{"compound": "trigonal NbReS3Se", "space_group": "P3m1", "method": "r²SCAN+rVV10", "calculated density [g cm⁻³]": 6.544, "average nearest-neighbor distance ⟨dNN⟩ [Å]": 2.456, "cell parameter a [Å]": 3.370, "c-axis lattice parameter [Å]": 11.72, "average Re-site bond length (6 nearest neighbors) [Å]": 2.405}
{"compound": "cubic TaCoSi", "space_group": "F-43m", "method": "PBEsol", "effective mass of electrons [m_0]": 1.49}
{"compound": "orthorhombic La2Cu2O5", "space_group": "Pbam", "system": "+0.8% (100) biaxial strain", "method": "r²SCAN", "longest Cu–X distance (X = first-shell neighbor) [Å]": 1.963, "strain along the (100) plane normal [%]": -0.862}
{"compound": "hexagonal RuCo5", "space_group": "P-62m", "method": "PBEsol", "K0 [GPa]": 237}
{"compound": "rhombohedral PbCdSTe", "space_group": "R3m", "method": "r²SCAN+rVV10", "calculated minimum vertical band gap [eV]": 0.885}
{"compound": "SrHfTeO6", "space_group": "P312", "method": "HSE06", "calculated minimum vertical band gap [eV]": 4.840, "mh* (harmonic average over directions) [m_0]": 5.099}
{"compound": "triclinic C9H11ClN2O", "space_group": "P-1", "method": "SCAN+rVV10", "calculated band gap Eg [eV]": 3.12}
{"compound": "tetragonal Mg2ZnO3", "space_group": "I4/mmm", "system": "-0.5% (100) biaxial strain", "method": "mBJ", "remark": "doubtful", "mh* (harmonic average over directions) [m_0]": 1.003}
{"compound": "D019 Ti3Al", "system": "-1% (11-20) biaxial strain", "method": "r²SCAN+D3(BJ)-ATM", "volume per atom [Å³/atom]": 16.1, "observed": "unstrained Ti3Al (P63/mmc): volume = 16.72 Å³/atom (300 K, diffraction)"}
{"compound": "orthorhombic In4AlP3Sb2", "space_group": "Imm2", "system": "constrained to the Ga4AlP3Sb2 lattice", "method": "r²SCAN", "average nearest-neighbor distance ⟨dNN⟩ [Å]": 2.451, "average In-site bond length (4 nearest neighbors) [Å]": 2.507}
{"compound": "hexagonal BaPt3Cu2", "space_group": "P6/mmm", "system": "[0001] axis strained uniaxially by +1.2%", "method": "LDA", "DOS near EF (about ±0.2 eV) [states/eV per atom]": 0.475, "total energy per atom referenced to zero strain [meV/atom]": 1.246, "uniaxial stress (tension positive) [GPa]": 2.360}
{"compound": "Pd6CuAu", "space_group": "P2/m", "method": "r²SCAN", "calculated density [g cm⁻³]": 12.49, "average nearest-neighbor distance ⟨dNN⟩ [Å]": 2.708, "cell parameter a [Å]": 4.788, "lattice parameter b [Å]": 2.765, "c-axis lattice parameter [Å]": 9.155, "∠(a, c) of the conventional cell [°]": 99.59}
{"compound": "BaCdO2", "space_group": "P4/mmm", "method": "PBEsol", "elastic stiffness c13 [GPa]": 58.63, "elastic stiffness c33 [GPa]": 168.8, "elastic stiffness c44 [GPa]": 41.33, "Poisson's ratio νH in the Hill approximation": 0.313, "vL (polycrystal) [km s⁻¹]": 4.611, "transverse sound velocity vt of the polycrystalline aggregate [km s⁻¹]": 2.406}
{"compound": "orthorhombic V2MoO8", "space_group": "Cmm2", "system": "+1.5% uniaxial deformation along [100], cell otherwise fixed", "method": "r²SCAN", "effective mass of electrons [m_0]": 0.99}
{"compound": "orthorhombic Au9CuAg2", "space_group": "Cmmm", "method": "HSE06", "DOS near EF (about ±0.4 eV) [states/eV per atom]": 0.228}
{"compound": "Mn2NiGe", "space_group": "P4/mmm", "method": "PBEsol", "DOS near EF (about ±0.2 eV) [states/eV per atom]": 0.912, "mean magnitude of the group velocity on the Fermi surface [10⁵ m/s]": 2.026, "spin polarisation near the Fermi level [%]": 0.92, "polycrystalline shear modulus in the Voigt-Reuss-Hill approximation [GPa]": 89.06, "Hill Young's modulus EH [GPa]": 227.9, "elastic stiffness c11 [GPa]": 235.1}
{"compound": "orthorhombic Ba3Zn2O5", "space_group": "Immm", "method": "CHGNet 0.3.0 (machine-learned potential)", "volume per atom [Å³/atom]": 17.4}
{"compound": "rhombohedral Ni3In2Sn3", "space_group": "R-3m", "method": "MACE-MPA-0 (machine-learned potential)", "polycrystalline shear modulus in the Voigt-Reuss-Hill approximation [GPa]": 17.30, "Hill Young's modulus EH [GPa]": 47.99, "elastic stiffness c11 [GPa]": 76.91, "elastic stiffness c12 [GPa]": 59.45, "elastic stiffness c13 [GPa]": 64.39, "elastic stiffness c33 [GPa]": 132.3}
{"compound": "trigonal GaAl2P3", "space_group": "P3m1", "system": "[0001] axis strained uniaxially by -1.6%", "method": "HSE06", "calculated minimum vertical band gap [eV]": 2.782}
{"compound": "Zr2Ta3Cr", "space_group": "R-3m", "method": "PBEsol", "volume per atom [Å³/atom]": 18.4}
{"compound": "RbAgBr3", "space_group": "I4/m", "system": "+2% uniaxial strain along [100]", "method": "r²SCAN", "DOS near EF (about ±0.2 eV) [states/eV per atom]": 0.212}
{"compound": "tetragonal SnCd3SSe3", "space_group": "I4mm", "system": "constrained to the SnGe3SSe3 lattice", "method": "PBEsol", "DOS near EF (about ±0.2 eV) [states/eV per atom]": 0.179}
{"compound": "anatase TiO2", "space_group": "I4_1/amd", "system": "+1% (001) biaxial strain", "method": "GFN1-xTB (tight binding)", "total energy per atom referenced to zero strain [meV/atom]": 1.349, "average of the two in-plane principal stresses (tension taken as positive) [GPa]": 2.103}
{"compound": "tetragonal LiZrCoSi", "space_group": "P4_2/mmc", "method": "PBEsol", "DOS near EF (about ±0.4 eV) [states/eV per atom]": 0.393, "spin polarisation near the Fermi level [%]": -13.69, "highest spin moment of any atom [μB]": 0.460, "energy relative to the F-43m ordering [meV/atom]": 225.9}